Calculated properties

Crystal & Space group & System & Theory & Remark & Result & observed \\
\hline
BaPt2Zn2 & I4/mmm & at 3 GPa & MACE-MPA-0 (machine-learned potential) & - & lowest optical phonon frequency at Γ (imaginary shown as negative) 60.66 cm-1 & - \\
NbCu$_{4}$ & I4/m, no. 87 & - & DFT (LDA) & - & average volume per atom 12.2 Å³/atom & - \\
MgZn$_{4}$S$_{3}$Se$_{2}$ & R3m, no. 160 & - & PET-OMAD-S (machine-learned potential) & without LO-TO splitting & highest Γ-point phonon frequency 382 cm-1 & - \\
Cd$_{4}$S$_{3}$Se & P3m1, no. 156 & - & DFT (PBEsol) & - & lowest optical phonon frequency at Γ (imaginary shown as negative) 31.73 cm-1; average lattice thermal conductivity at 300 K 7.313 W/(m K); lattice thermal conductivity κ$_{⊥}$ (normal to c) at 300 K 7.746 W/(m K); κ$_{L}$,c(300 K) 6.448 W/(m K); Tr(κ$_{L}$)/3 at 300 K with zero isotopic mass variance 7.549 W/(m K) & - \\
Mg$_{2}$Zn$_{3}$Al & R$\bar{3}$m, no. 166 & +1.6% isotropic strain within the (0001) plane & AM05 & - & density of electronic states g(E) within roughly 0.2 eV on either side of the Fermi level 0.336 states/eV per atom & - \\
BiSb$_{3}$P$_{4}$Te$_{4}$ & P1, no. 1 & - & M06-SX & - & calculated lowest direct band-gap energy E$_{dir}$ 1.188 eV & - \\
MnGa$_{4}$ & Im$\bar{3}$m, no. 229 & (111) plane strained biaxially by +2%, remaining dimensions unchanged & DFT (PBEsol) & - & density of electronic states g(E) within roughly 0.4 eV on either side of the Fermi level 0.408 states/eV per atom; ω$_{max}$(Γ) of the simulation cell 339.4 cm-1; maximum local spin moment 1.165 μ_B; E$_{strain}$ 9.852 meV/atom; average in-plane stress (tensile positive) 4.475 GPa & MnGa4 (Im-3m): ordered moment 0.8 μB (for Mn, at 1.5 K, by neutron powder diffraction, on a polycrystal) \\
LiHg$_{2}$BSe$_{4}$ & I$\bar{4}$, no. 82 & -1.5% isotropic strain within the (001) plane & DFT (r2SCAN) & without LO-TO splitting & highest Γ-point phonon frequency 568 cm-1 & - \\
Mg$_{2}$Ge$_{4}$S$_{3}$Se$_{3}$ & Cm, no. 8 & - & GW (G0W0@r2SCAN) & - & calculated lowest direct band-gap energy E$_{dir}$ 1.108 eV & - \\
Ni$_{2}$PdS$_{4}$ & Cmmm, no. 65 & - & DFT (r2SCAN) & - & average volume per atom 15.6 Å³/atom & - \\
BaMg2Sb2 & I4/mmm & - & PBEsol on HSE06 bands+SOC & - & electron mobility averaged over all directions at 300 K 91.91 cm² V⁻¹ s⁻¹; in-plane (basal) electron mobility at 300 K 110.3 cm² V⁻¹ s⁻¹; μ$_{e}$ along c at 300 K 55.19 cm² V⁻¹ s⁻¹; μ$_{h}$ (300 K, directional average) 29.67 cm² V⁻¹ s⁻¹; hole mobility within the (001) plane at 300 K 11.20 cm² V⁻¹ s⁻¹; c-axis hole mobility at 300 K 66.62 cm² V⁻¹ s⁻¹ & - \\
Mg6ZnO7 & Immm & - & DFT (PBEsol) & - & average volume per atom 9.4 Å³/atom & - \\